DFT results

InTe (space group Fm-3m) / PET-OMAD, harmonic, on a structure that the potential relaxed and DFT didn't (remark: without LO-TO splitting) / top optical phonon: 88 cm-1
YAu2 (space group I4/mmm) / DFT (PBEsol) / energy of formation: -0.88 eV/atom; vs experiment: formation enthalpy -253.8 kJ/mol (high-temperature direct synthesis calorimetry)
Ca3Cr2Si3O12 (space group Ia-3d) / AM05 / lattice constant a: 11.995 Å; vs experiment: a = 11.999 Å (garnet, 299 K, X-ray diffraction)
cubic Laves phase LaIr2 / PET-MAD (a learned potential that was trained on r2SCAN), at its own relaxed structure and not DFT's / energy of formation: -0.72 eV/atom
orthorhombic HoFeO3 / HSE06+D3 (remark: 4f moments left out) / spin moment of Fe: 3.96 μB; vs experiment: ordered moment 4.6 μB (for Fe, neutron diffraction)
Tl3TaS4 (space group I-43m), cell and ions relaxed in r2SCAN+rVV10 / CAM-B3LYP / calculated least direct gap: 5.86 eV; vs experiment: band gap 2.7 eV (optical absorption edge)
calcite CaCO3 (space group R-3c) / PBE0 / isotropic shear modulus: 34.1 GPa / isotropic Young's modulus: 89.5 GPa / isotropic Poisson's ratio: 0.311 / elastic constant C11: 155 GPa / elastic constant C12: 61.0 GPa / elastic constant C13: 55.7 GPa; vs experiment: shear modulus 32 GPa (calcite), Young's modulus 88.3 GPa (polycrystal, 298 K, pressed powder compact, extrapolated to zero porosity, four-point beam flexure), Poisson's ratio 0.317 (calcite, 298 K, Hill average from measured single-crystal stiffnesses, ultrasonic pulse), C11 144.5 GPa (calcite, single crystal, 298 K), C12 53.9 GPa (calcite), C13 53.4 GPa (calcite, single crystal, 298 K)
KIn(TeO3)2 (space group Pnma) / BLYP / calculated least direct gap: 2.84 eV
CeRh3 (space group Pm-3m) / SCAN / volume: 16.2 Å³/atom; vs experiment: volume 16.28 Å³/atom (diffraction)
Al (space group Fm-3m) / B3LYP / bulk modulus: 68 GPa; vs experiment: bulk modulus 70 GPa (typical value)
hexagonal FeGe / revTPSS / lattice constant a: 4.884 Å / lattice constant c: 4.020 Å; vs experiment: a = 4.998, c = 4.051 Å (single crystal, 293 K, single-crystal X-ray diffraction)
GdPd3 (space group Pm-3m) / hybrid DFT (HSE06) / energy of formation: -0.98 eV/atom; vs experiment: formation enthalpy -319 kJ/mol (powder, direct synthesis calorimetry)
Cr2GeC MAX phase (space group P63/mmc) / DFT-LDA / energy of formation: -0.17 eV/atom
α-BaZn2As2 (space group Pnma), r²SCAN-relaxed geometry / DD-RSH-CAM with spin-orbit coupling / calculated least direct gap: 0.69 eV
LiSrAl3N4 (space group P-1) / DFT (r2SCAN) / volume: 11.5 Å³/atom
YGG (Y3Ga5O12) / DFT (PBEsol) / energy of formation: -2.63 eV/atom